Q: What does PBEsol give for NiSrOTe (Cmcm) (remark: doubtful: the average over energy may be far from the value at the Fermi level itself, and can even change the other way)?
A: The electronic DOS in a window of about ±0.2 eV centered on the Fermi energy is 0.375 states/eV per atom.

Q: What does PET-MAD-S 1.6 (machine-learned potential) give for AlCdS$_2$F (P4/mmm)?
A: The enthalpy of formation is -1.5 eV/atom.

Task: estimate the PBE result for SrKCO$_3$F (P$\bar{6}$m2) (+2% biaxial strain parallel to (0001), zero out-of-plane strain).
Answer: strain energy 3.664 meV per atom and mean in-plane normal stress in the tension-positive convention 2.006 GPa

Q: What does PBEsol give for a 2D sheet of GeSe$_2$ (+1.6% equibiaxial in-plane strain) (remark: without LO-TO splitting)?
A: The maximum zone-center phonon frequency (no LO-TO splitting) is 280 cm-1.

Q: What does PBE+D3(BJ) give for In$_4$NSb$_3$ (P3m1)?
A: The mean atomic volume is 30 A^3/atom.

Q: What does EAM (force field) give for Au$_3$Co$_2$Fe$_2$ (I4mm) (remark: doubtful: it relaxed to a cell whose proportions differ from the given one's by over 8%)?
A: The minimum optical phonon frequency ω$_{min}$ at the Γ point (imaginary modes negative) is 59.80 cm-1.

Q: What does PBE give for SnInCu (P3m1) (lattice parameters set to AgInSn values)?
A: The average nearest-neighbor distance ⟨d$_{NN}$⟩ is 2.835 Å and the average of the 12 shortest interatomic distances from the Cu site is 3.113 Å.

Q: What does PET-OMAD-S (machine-learned potential) give for Al$_2$CS (R3m) ([1$\bar{1}$00] axis strained uniaxially by -1%)?
A: The strain energy is 0.870 meV per atom and the uniaxial stress (tension positive) is -1.798 GPa.

Q: What does PET-MAD-S 1.6 (machine-learned potential) give for Be$_3$GaPBi$_2$ (P$\bar{6}$m2)?
A: The mean atomic volume is 20 A^3/atom.

Task: estimate the LDA result for ZnMg$_2$O$_3$ (I4/mmm).
Answer: minimum optical phonon frequency ω$_{min}$ at the Γ point (imaginary modes negative) 169.4 cm-1

Q: What does PBEsol give for CsKCdSe2 (P-4m2)?
A: The K$_0$ is 26 GPa.

Q: What does PBE give for a sheet of In2TeSe (remark: doubtful)?
A: The ionization potential (IP) is 5.4 eV.

Task: estimate the r2SCAN result for FeB$_2$O$_4$ (C2/c).
Answer: largest on-site spin moment 3.690 μ_B

Q: What does PBEsol give for ScGa$_2$BN$_4$ (Pm)?
A: The ρ is 4.919 g/cm^3, the average nearest-neighbor distance ⟨d$_{NN}$⟩ is 1.771 Å, the unit cell dimension a is 5.028 Å, the unit cell dimension b is 3.132 Å, the lattice parameter c is 5.385 Å and the β (conventional cell) is 90.36 deg.

Task: estimate the MACE-MPA-0+D3(BJ) (machine-learned potential) result for La$_2$Si$_2$O$_7$ (Fd$\bar{3}$m).
Answer: enthalpy of formation -3.1 eV/atom

Task: estimate the r2SCAN result for monoclinic SnK$_2$Br$_6$ ((001)-plane biaxial strain: -1.5%).
Answer: strain energy 0.696 meV per atom and mean in-plane normal stress in the tension-positive convention -0.194 GPa

Q: What does PBE give for cubic VSrO$_3$ (Pm$\bar{3}$m)?
A: The electronic DOS in a window of about ±0.2 eV centered on the Fermi energy is 0.310 states/eV per atom and the largest on-site spin moment is 0.000 μ_B.

Q: What does PBEsol give for ordered NaTa$_{0.5}$Nb$_{0.5}$O$_3$ (P4/mmm)?
A: The elastic tensor component C$_{33}$ is 454.9 GPa, the elastic tensor component C$_{44}$ is 77.76 GPa, the Hill-averaged Poisson ratio is 0.264, the longitudinal sound speed in the polycrystalline material is 7.902 km/s, the polycrystalline transverse sound velocity is 4.474 km/s and the elastic Debye temperature θ$_D$ is 642.0 K.

Q: What does MACE-MPA-0+D3(BJ) (machine-learned potential) give for lithium formate monohydrate (LiCH$_3$O$_3$) ((001)-plane biaxial strain: -1%)?
A: The mean atomic volume is 10 A^3/atom.

Experiment gives unstrained WS2 (R3m) a volume of 17.74 Å³/atom (diffraction).
Q: What does GFN1-xTB (tight binding) give for 3R-WS$_2$ (R3m) ((0001)-plane biaxial strain: -1.5%)?
A: The mean atomic volume is 17 A^3/atom.

Q: What does PBE+D3(BJ) give for ordered In$_{0.5}$Ga$_{0.5}$S (P$\bar{6}$m2) (pressurized to 1 GPa)?
A: The unit cell dimension a is 3.706 Å, the lattice parameter c is 15.59 Å, the ρ is 4.454 g/cm^3, the average nearest-neighbor distance ⟨d$_{NN}$⟩ is 2.432 Å, the d$_{min}$(S–first shell) is 2.372 Å and the maximum distance from S to its first-shell neighbors is 2.493 Å.

As measured, Ti (fcc, Fm-3m) has a = 4.02 Å (film, nanostructure, nanocrystalline, initial growth stage, ion-beam sputtered). As measured, Ti (α, hcp, P63/mmc) has a density of 4.507 g/cm³.
Q: What does PBE give for Ti (Fm-3m)?
A: The ρ is 4.599 g/cm^3, the average nearest-neighbor distance ⟨d$_{NN}$⟩ is 2.902 Å, the unit cell dimension a is 4.104 Å and the average of the 12 shortest interatomic distances from the Ti site is 2.902 Å.

Q: What does PBE give for Sn$_2$Ag (Fm$\bar{3}$m)?
A: The modulus of rigidity (Hill average) is 3.57 GPa, the E$_{Hill}$ is 10.47 GPa, the elastic tensor component C$_{11}$ is 70.00 GPa, the elastic tensor component C$_{12}$ is 45.60 GPa, the elastic tensor component C$_{44}$ is 1.04 GPa and the Hill-averaged Poisson ratio is 0.468.

Q: What does PET-OMAD-S (machine-learned potential) give for PtNa$_2$O$_2$ (Immm)?
A: The minimum optical phonon frequency ω$_{min}$ at the Γ point (imaginary modes negative) is 82.27 cm-1.